Simulation summary

## As2Cs2HgK2 (R-3m)
PBE0 results
calculated largest energy gap near the Fermi level: 1.904 eV
calculated highest occupied to lowest unoccupied eigenvalue gap: 1.904 eV

## Rh2RuZr3 (P-3m1), (10-10) surface plane, 15.9 Å film
r2SCAN results
mean density of states in a window of roughly ±0.2 eV centred on E_F: 0.730 states/eV per atom

## C3NSc8 (R-3m), neutral Sc monovacancy (next to 2 C and 1 N), 24-atom cell
HSE06 results
mean density of states in a window of roughly ±0.4 eV centred on E_F: 0.414 states/eV per atom

## BiGePd (C2/m)
r2SCAN results
volume: 22 Å^3/atom

## MnTe (I-4m2)
LDA+U results
maximum local spin moment: 4.435 Bohr magnetons
experimental value: MnTe (P63/mmc): ordered moment = 4.35 μB (single crystal, for Mn, single-crystal neutron diffraction at 90 K)

## Nb4O5 (P42/nmc), (001) surface, 9.6 Å film
SG4 results
remark: doubtful: it includes the strain energy of another functional's geometry
surface energy γ: 2.1 J m⁻²

## Ag3NbSe2Te2 (Cmm2), neutral Ag-on-Nb antisite, 32-atom cell, from the pure elements
r2SCAN results
E_f: 4.8 eV

## CuGa4InO8 (F-43m), neutral Ga monovacancy, 28-atom cell, from the pure elements
PBEsol results
E_f: 5.2 eV

## LaTeO4F (C2/m), (010) surface, 7.6 Å film
r²SCAN+D3(BJ)-ATM results
calculated E_g^dir: 3.814 eV

## Ca2Ge3N4SiSr2 (Pm)
PBEsol results
volumetric mass density: 4.672 g/cm3
nearest-neighbor distance averaged over all atoms: 2.026 Å
a: 7.246 Å
b-axis lattice constant: 3.689 Å
cell parameter along the c axis: 7.412 Å
lattice angle β of the conventional cell: 90.05 degrees

## Y2Ni4CuAs3 (P-4m2), neutral Ni vacancy (site 1 of 3), 30-atom cell, from the pure elements
HSE06 results
remark: doubtful: it includes the strain energy of another functional's geometry
E_f: 0.8 eV

## GaRuV (I4mm)
HSE06 results
remark: doubtful: it includes the strain energy of another functional's geometry
formation energy per atom: -0.5 eV per atom